Q: What does vdW-DF give for Cs3NbO4 (space group Imm2) (+1.5% biaxial strain in the (001) plane, other dimensions held)?
A: The electron effective mass m* is 0.54 m₀.

Q: What does SevenNet-l3i5 (machine-learned potential) give for CaTiSeO6 (space group P312) (remark: without LO-TO splitting)?
A: The highest-frequency Γ mode without LO–TO splitting is 685 cm⁻¹.

Q: What does LDA+SOC give for CoCuBi (space group F-43m)?
A: The density of electronic states g(E) within roughly 0.2 eV on either side of the Fermi level is 1.062 states/eV per atom, the maximum local spin moment is 0.937 Bohr magnetons and the magnitude of the largest atomic orbital magnetic moment is 0.166 Bohr magnetons.

Q: What does PET-MAD-S 1.6 (machine-learned potential) give for trigonal Ti2ZrSe4Te2 (space group P-3m1, #164) (remark: doubtful: it includes the strain energy of another functional's geometry)?
A: The formation energy per atom is -1.24 eV atom⁻¹.

Q: What does GGA-PBEsol give for tetragonal MgCuZn2Se4 (space group I-42m, #121) (under uniaxial strain of +1% in the [100] direction) (remark: doubtful: the average over energy may be far from the value at the Fermi level itself, and can even change the other way)?
A: The density of electronic states g(E) within roughly 0.2 eV on either side of the Fermi level is 0.617 states/eV per atom.

Task: estimate the PET-OMAD-S (machine-learned potential) result for trigonal SnHgSe2 (space group P3m1, #156) (remark: doubtful: it includes the strain energy of another functional's geometry).
Answer: formation energy per atom -0.15 eV atom⁻¹

Task: estimate the MACE-MPA-0+D3(BJ) (machine-learned potential) result for tetragonal CsRbPb2Br6 (space group P4/mmm, #123).
Answer: average volume per atom 41.7 Å³/atom

In the lab, unstrained HgSe (zinc blende, F-43m) shows a hole mass of 0.78 m_e (single value).
Q: What does r²SCAN give for HgSe (space group P3221) (+2.4% uniaxial strain along [1-100]) (remark: doubtful: two programs disagree under PBEsol)?
A: The hole conductivity effective mass (directional harmonic mean) is 0.948 m₀.

Q: What does HSE12s give for tetragonal MnPt3Ni4 (space group P4/mmm, #123) ((001) in-plane biaxial strain of +1%, no out-of-plane cell relaxation) (remark: not the ground state)?
A: The total magnetic moment per atom is 1.21 Bohr magnetons per atom.

Q: What does GGA-PBEsol give for rhombohedral NaBiSTe (space group R3m, #160)?
A: The elastic modulus C33 is 45.33 GPa, the elastic modulus C44 is 18.78 GPa, the Poisson's ratio from the Hill-averaged bulk and shear moduli is 0.261, the polycrystalline longitudinal sound velocity is 3.227 km s⁻¹, the v_t (polycrystal) is 1.835 km s⁻¹ and the elastic Debye temperature θ_D is 201.0 K.

Q: What does PET-OMAD-S (machine-learned potential) give for Ru2As3P (space group Pm) (+2.4% biaxial strain in the (001) plane)?
A: The average volume per atom is 16.6 Å³/atom.

Task: estimate the GGA-PBEsol result for cubic W6NiGa (space group Pm-3, #200) (biaxial ε_∥ = +1.2%, (110) plane).
Answer: density of electronic states g(E) within roughly 0.2 eV on either side of the Fermi level 0.573 states/eV per atom, strain energy per atom 6.190 meV atom⁻¹ and mean in-plane stress (negative in compression) 5.614 GPa

Q: What does PBEsol+U give for a two-dimensional (2D) nanosheet of americium oxychloride?
A: The ionization potential (IP) is 6.21 eV.

Q: What does HSE give for tetragonal TaMnGa (space group I4mm, #107)?
A: The total magnetic moment per atom is 0.71 Bohr magnetons per atom.

Experimentally, GaAs (F-43m) has a formation enthalpy of -17 kcal/mol, or -0.369 eV/atom (298 K).
Q: What does WC give for orthorhombic gallium(III) arsenide (space group Cmcm, #63) (remark: doubtful: it includes the strain energy of another functional's geometry)?
A: The formation energy per atom is -0.06 eV atom⁻¹.

Task: estimate the r²SCAN result for MoWIr4Al2 (space group P4/mmm).
Answer: density of electronic states g(E) within roughly 0.2 eV on either side of the Fermi level 0.263 states/eV per atom

When unstrained Au3Cu (ordered L1_2, Pm-3m) is measured, the band gap is 0 eV (metallic, no gap).
Task: estimate the GGA-PBEsol result for L12 Au3Cu (biaxial ε_∥ = +2%, (110) plane).
Answer: theoretical band-gap energy 0.00 eV

Task: estimate the r²SCAN result for orthorhombic MgAg2SnTe3Se (space group Ama2, #40).
Answer: average volume per atom 32.0 Å³/atom

Q: What does GGA-PBEsol give for monoclinic Pt3Se4 (space group C2/m, #12)?
A: The elastic Debye temperature θ_D is 176.6 K.

Q: What does PET-MAD-S 1.6 (machine-learned potential) give for BaSrAg2Au2Sn2Se8 (space group P2) (-2% biaxial strain in the (001) plane)?
A: The average volume per atom is 27.8 Å³/atom.

Measurements on C5H9NO3S (P1) find a = 5.09, b = 5.884, c = 6.521 Å (295 K, X-ray diffraction, on the paper's own axes).
Task: estimate the r²SCAN+D3(BJ) result for triclinic C5H9NO3S (space group P1, #1).
Answer: unit-cell edge length a 4.994 Å, unit-cell parameter b 5.711 Å, length of lattice vector c 6.380 Å, ρ 1.581 g/cc, avg. NN distance r_NN 1.134 Å and shortest O nearest-neighbour distance 1.040 Å

Q: What does r²SCAN+D3(BJ) give for AlAsSe (space group P21/m)?
A: The average volume per atom is 26.4 Å³/atom.

Task: estimate the DFT-LDA result for rhombohedral CdIrF6 (space group R-3, #148).
Answer: formation energy per atom -2.07 eV atom⁻¹

Q: What does MACE-MPA-0 (machine-learned potential) give for rhombohedral Zn3CrO6 (space group R3, #146) (remark: without LO-TO splitting)?
A: The highest-frequency Γ mode without LO–TO splitting is 512 cm⁻¹.